Calculated properties

Task: estimate the r²SCAN+rVV10 result for the (111) surface of Mg2SnSiN4 [I-42m] (remark: may be polar).
Answer: surface energy γ 2.5 J/m2

Q: What does r²SCAN+rVV10 give for CdP2 [I4_122]?
A: The bulk modulus B is 56 GPa.

Task: estimate the hybrid DFT (HSE06) result for calcite-type VBO3 [R-3c].
Answer: mean atomic volume 9 Å³/atom
When it is measured, the volume is 8.64 Å³/atom (diffraction).

Q: What does r²SCANh give for mullite-type Bi2Fe4O9?
A: The mean atomic volume is 14 Å³/atom.
Experiment gives it a volume of 13.43 Å³/atom (diffraction).

Q: What does DFT (r2SCAN) give for the (10-12) surface of ZrNbGa [P63/mmc]?
A: The surface energy γ is 2.1 J/m2.

Q: What does DFT (r2SCAN) give for the (221) surface of B2 HfCo [Pm-3m]?
A: The vacuum work function is 3.5 eV.

Task: estimate the r²SCAN+rVV10 result for chalcopyrite CdGeP2.
Answer: mean atomic volume 22 Å³/atom
Experimentally, it has a volume of 22.15 Å³/atom (diffraction).

Task: estimate the r²SCAN+U result for Ca4MnO5 [C2/m].
Answer: largest local moment 4.35 μB, magnetisation μ_0M 0.00 T and magnetic energy difference ΔE = E_other − E_FM (lowest-energy other order) -2 meV per magnetic atom

Q: What does DFT (r2SCAN) give for K2PbF4 [P2_1/c]?
A: The bulk modulus B is 26 GPa.

Q: What does r²SCAN+rVV10 give for Th3B2C3 [Cmmm]?
A: The ΔE_f is -0.5 eV/atom.

Task: estimate the r²SCAN+DMFT at 600 K with a fixed double counting, paramagnetic result for Ti5In4Al [P4/mmm] (double counting: fixed, bands: r2scan, kelvin: 600).
Answer: band gap of the paramagnetic state from DMFT 0.0 eV, m*/m_band (DMFT) 1.36, DMFT Sommerfeld coefficient C_el/T per formula unit 25.6 mJ/(mol K²), maximum persistent local moment μ_loc (one Cartesian component, paramagnetic DMFT) 0.36 μB and max. local √⟨m_z²⟩ (DMFT) 1.63 μB

Q: What does DFT (r2SCAN) give for La2IrGe3 [P6/mmm]?
A: The bulk modulus B is 91 GPa.